Simulation summary

[DFT (r2SCAN)] Cd2OS (Cm): modulus of elasticity in shear = 15.8 GPa, elastic modulus (E) = 43.9 GPa, Poisson's ratio = 0.39, crystal density = 5.64 g/cm^3, B = 64.9 GPa, elastic anisotropy (universal index) = 2.3
[DFT (r2SCAN)] In9YLa2 (P4/mmm): shortest In–In bond length = 3.27 Å, Y–In nearest-neighbor distance = 3.27 Å, La–In nearest-neighbor distance = 3.34 Å
[DFT (r2SCAN)] AgPtPd6 (P4/mmm): total magnetic moment per atom = 0.3 μB per atom
[DFT (r2SCAN)] WCaSr2O6 (Fm-3m): r2SCAN Eg w/o SOC = 3.27 eV; vs measured: WCaSr2O6 (P21/c): optical gap = 3.6 eV (at room temperature, from the onset of optical absorption)